With PET-MAD-S 1.6 (machine-learned potential), we obtain for MoW3Se12 [P4mm] (remark: doubtful: it relaxed to a cell whose proportions differ from the given one's by over 8%) a volume of 32 Å³ per atom. Calculations on In6Te2Se3S [Cm] with r2SCAN+D3(BJ) yield a volume of 32 Å³ per atom. With SevenNet-0 (machine-learned potential), we obtain for PtPdEuAs2 [P4/nmm] a volume of 20 Å³ per atom. With PET-MAD-S 1.6 (machine-learned potential), we obtain for TiHfN2 [C2/m] a volume of 11 Å³ per atom. With PET-MAD-S 1.6 (machine-learned potential), we obtain for HgSrCl3 [R3c] a volume of 32 Å³ per atom. With PET-OMAD-S+D3(BJ) (machine-learned potential), we obtain for SiS2 [P6222] a volume of 25 Å³ per atom. Experiment gives SiS2 (I-42d) a volume of 21.34 Å³/atom (diffraction). Calculations on Ba3ZrSn2O9 [P4/mmm] with GGA-PBE yield a volume of 15 Å³ per atom. Calculations on InNa5Ge2 [P21/m] with GGA-PBEsol yield a volume of 28 Å³ per atom. Calculations on AlIn2BN4 [P3m1] (at 8 gigapascals) with PET-OMAD-S (machine-learned potential) yield a volume of 11 Å³ per atom. Calculations on GeSiCSn [P3m1] with DFT-LDA yield a volume of 18 Å³ per atom. Calculations on HgPb4S4Se [Cm] with PET-OMat-S (machine-learned potential) yield a volume of 29 Å³ per atom. Calculations on spinel In2ZnO4 (-1% [110] uniaxial strain) with PET-OMAD-S (machine-learned potential) yield a volume of 13 Å³ per atom. Calculations on zincblende BP with PET-OMAD-S (machine-learned potential) yield a volume of 12 Å³ per atom. As measured, it has a volume of 11.68 Å³/atom (diffraction). Calculations on W3Ti5C4 [R3m] (ε_biax = +0.5% in the (0001) plane) with GGA-PBEsol yield a volume of 13 Å³ per atom. With GGA-PBE, we obtain for LiTaO3 [Cmcm] a volume of 14 Å³ per atom. Measurements on LiTaO3 (R3c) find a volume of 10.56 Å³/atom (diffraction). With PET-OMat-S (machine-learned potential), we obtain for CsCl-type AgF a volume of 14 Å³ per atom. In the lab, AgF (Fm-3m) shows a volume of 14.89 Å³/atom (diffraction).